Experimentally, unstrained TaNO (P21/c) has a smallest direct gap of 2.67 eV (powder, optical). At the HSE06 level, beta-TaNO in P21/c (-2% biaxial strain in the (001) plane) shows a calculated direct gap Eg,dir of 3.233 eV.

According to mTASK, Se1 Te2 in No. 160 has a calculated band gap of 0.95 eV.

According to HSE06, PtCu2Al in F-43m (remark: without LO-TO splitting) has a highest optical phonon frequency at Γ of 278 cm^-1.

According to PBEsol, Be4 Cd1 Mg1 Te6 in No. 156 has an E_f of -0.36 eV per atom.

At the v2-sregTM level, Nb2 Ta1 in No. 65 shows an electronic DOS in a window of about ±0.2 eV centered on the Fermi energy of 1.469 states/eV per atom.

According to HSE06, B2 Br1 Cl1 O6 Sr4 in No. 156 (constrained to the Ba4B2O6BrCl lattice) has a calculated direct gap Eg,dir of 4.523 eV.

According to SevenNet-0 (machine-learned potential), Al2 Co1 Cu3 in No. 65 (remark: without LO-TO splitting) has a highest optical phonon frequency at Γ of 303 cm^-1.

At the vdW-DF3-opt1 level, Ba4 Cd1 Zn1 in No. 65 shows an electronic DOS in a window of about ±0.4 eV centered on the Fermi energy of 1.013 states/eV per atom.

At the HSE06 level, Cu1 Pt1 Ta1 in No. 187 shows a calculated band gap of 0.00 eV.

According to PBEsol, Ca2 Se1 Te1 in No. 187 has an εs of 9.3.

At the HSE06 level, Sc2AlN3 in Pmmm shows a V/N of 10.4 Å^3/atom.

According to r²SCAN, Bi1 K4 Sb1 Zn1 in No. 160 has a V/N of 43.8 Å^3/atom.

According to r²SCAN+rVV10, Re1 S2 Te2 Zr1 in No. 156 has a lowest Γ-point phonon frequency excluding acoustic modes (imaginary reported as negative) of 22.72 cm^-1.

According to EAM (force field), Cu1 Ta3 in No. 123 (remark: without LO-TO splitting) has a highest optical phonon frequency at Γ of 185 cm^-1.

According to PBEsol, Cu1 Pt6 Sc1 in No. 123 has an E_f of -0.58 eV per atom.

At the r²SCAN level, Ti6CN5 in P-31m shows a density ρ of 5.325 g/cm³, an average distance from each atom to its closest neighbor of 2.119 Å, a length of lattice vector a of 5.101 Å, a unit-cell edge length c of 5.111 Å and an average nearest-neighbor distance at the 6-coordinate Ti site of 2.127 Å.

At the HSE06 level, La2 Pt1 Te1 in No. 166 shows a V/N of 31.1 Å^3/atom.

At the LDA level, Y4Se3STe2 in C2 shows an E_f of -1.79 eV per atom.

Experiment gives unstrained MgTiO3 (R-3) a highest zone-centre phonon of 714 cm⁻¹ (powder, 293 K, Raman spectroscopy). According to r²SCAN, geikielite (magnesium titanate) ([1-100] axis strained by -3.6%, remaining dimensions unchanged) (remark: without LO-TO splitting) has a highest optical phonon frequency at Γ of 749 cm^-1.

At the PBEsol level, AlB2-type vanadium diboride (+1.5% uniaxial strain parallel to [0001]) shows a lowest Γ-point phonon frequency excluding acoustic modes (imaginary reported as negative) of 476.6 cm^-1.

At the PBEsol level, La2Y2Ge2O in I4/mmm (remark: without LO-TO splitting) shows a highest optical phonon frequency at Γ of 446 cm^-1.

According to LDA, δ-Pd2Al3 in P-3m1 (remark: without LO-TO splitting) has a highest optical phonon frequency at Γ of 344 cm^-1.

At the HSE06 level, Fe4Al3Si in P4/mmm (remark: doubtful: it relaxed to a cell whose proportions differ from the given one's by over 8%) shows a lowest Γ-point phonon frequency excluding acoustic modes (imaginary reported as negative) of 105.6 cm^-1.

At the HISS level, vanadium ditelluride in No. 164 shows a net magnetic moment μ of 0.50 μB/atom.